Compound; Space group; Case; Functional; Remark; Computed band gap Eg [eV]; observed
CaLa2Zn; P4mm; -; v2-sregTM; -; 0.00; -
HfZrTaTe6; Cm; -; HSE06+D3(BJ); -; 0.00; -
Co2TlSe2; I4/mmm; -; hybrid DFT (HSE06); -; 0.00; -
Pd3AuZn4 (1 1 0) surface; P4/mmm; 4.1 Å film; hybrid DFT (HSE06); -; 0.00; -
KHgTlTe (1 1 0) surface; F-43m; 8.5 Å film; DFT (PBEsol); doubtful: the cells may differ in a second way, such as a distortion that only some of them made, so their differences needn't come from the stated change; 0.87; -
Ni2AgSn; -; (100)-oriented film, about 9 Å thick ({0001} on the underlying hexagonal axes), with Sb for the outermost Sn; HSE12; -; 0.00; -
Ga2TeSe; Pnma; 2D sheet, 2 layers; PBEsol+D3; -; 1.07; GaTe0.5Se0.5 (alloy, monoclinic, C2/m): band gap 1.8 eV (nanostructure, photoluminescence)
Ca3FeO; Pm-3m; -; r²SCAN-L; -; 0.00; -
La2Fe3 (10-10) surface; P-3m1; 7.0 Å film; DFT (r2SCAN); -; 0.00; -
VIrCuGa; F-43m; -; DFT (PBEsol); -; 0.00; -
LaCrSe3 (0 1 0) surface; Pnma; 7.9 Å film; DFT (PBEsol); -; 0.00; -
LiYCu2P2 (10-10) surface; P-3m1; 6.8 Å film; r²SCAN+rVV10; -; 0.00; -